Calculated properties

| formula | space group | case | functional | remark | result | experiment |
|---|---|---|---|---|---|---|
| hexagonal Sc3CuAl3Si2 | P-62m, hexagonal | (21-31) face | r²SCAN | - | surface energy per unit area 1.48 J m⁻² | - |
| hexagonal TaSi2 | - | - | isotropic Eliashberg theory in r2SCAN | - | Tc (iso. Eliashberg, r2SCAN) 0.3 K | superconducting temperature = 0.35 K (on a single crystal) |
| orthorhombic Ca2Cu2Si3 | Cmcm, orthorhombic | - | r²SCAN | - | ρph(300 K) along the best-conducting direction (r2SCAN) 18.01 micro-ohm cm; resistivity anisotropy ρ_max/ρ_min (r2SCAN) 2.47; phonon-limited resistivity at 77 K from the Ziman formula (r2SCAN) 3.97 micro-ohm cm; r2SCAN phonon-limited TCR at 300 K 0.373 % per K; r2SCAN Drude scattering time τ at 300 K 13.2 fs; ħω_p (r²SCAN) 3.67 eV | - |
| bcc Co | - | - | r2SCAN, with independent particles | - | k (film, λ = 365 nm) 3.61; film refractive index at 365 nm 2.37 | - |
| rhombohedral Y4Ag3In | R-3m, rhombohedral | - | Meep, on r2SCAN | - | wire-grid extinction ratio (ER) at λ = 365 nm 22.7 dB; pass-axis transmittance of the wire grid at 365 nm 65 % | - |
| cubic YCu2Al | Fm-3m, cubic | - | phonons alone in r2SCAN, at 300 K | - | r2SCAN electron mean free path at 300 K, including any spin-orbit correction 5.7 nm; r2SCAN electron-phonon resistivity at 300 K, SOC-corrected where applicable 27.64 micro-ohm cm | - |
| Rh3Sn | P63/mmc | - | r²SCAN | - | D_calc 11.74 g/cc; ΔE vs. competing phases 21 meV atom⁻¹; E_coh 5.16 eV per atom; total DOS at the Fermi energy 0.79 per eV per atom | - |
| Cu2S | P43212 | - | r²SCAN | - | wavenumber of the lowest optical phonon at the Γ point 51 cm^-1; highest Γ-point phonon frequency without LO–TO splitting 324 cm^-1 | - |
| orthorhombic Cd3TeS2 | Fdd2, orthorhombic | - | r2SCAN's bands fitted to HSE06's (with spin-orbit coupling) | - | electronic band gap used (HSE06 hybrid functional, spin-orbit effects included) 1.56 eV | - |
| orthorhombic HfTi2N4 | Pnma, orthorhombic | - | r²SCAN | - | net magnetization 0.00 μB/atom | - |
| tetragonal NiZnAl4 | I4_1/amd, tetragonal | - | r²SCAN | - | λ⟨ω²⟩ (r2SCAN, with any SOC correction) 278 meV²; ωln 24.6 meV | - |
| Tl3TaO4 | Imm2 | (121) surface | r²SCAN | - | surface energy per unit area 0.28 J m⁻² | - |
| cubic BaPtO3 | Pm-3m, cubic | - | r²SCAN | - | difference in reflectivity between polarization directions at a wavelength of 555 nm 0 points | - |
| rhombohedral La3AlO6 | R-3, rhombohedral | - | HSE | - | atomic volume 15.2 Å³ per atom | - |
| cubic Ti3GaN | Pm-3m, cubic | - | r²SCAN | - | E_f -1.06 eV per atom | - |
| trigonal Sc3Sb2Se | P-3m1, trigonal | - | r2SCAN+rVV10, for the best-conducting or the mean polarisation | above a zero of ε1 at 1.01 eV that is too damped to count | lowest plasmon resonance energy (max-conductivity or avg. polarization) 16.32 eV | - |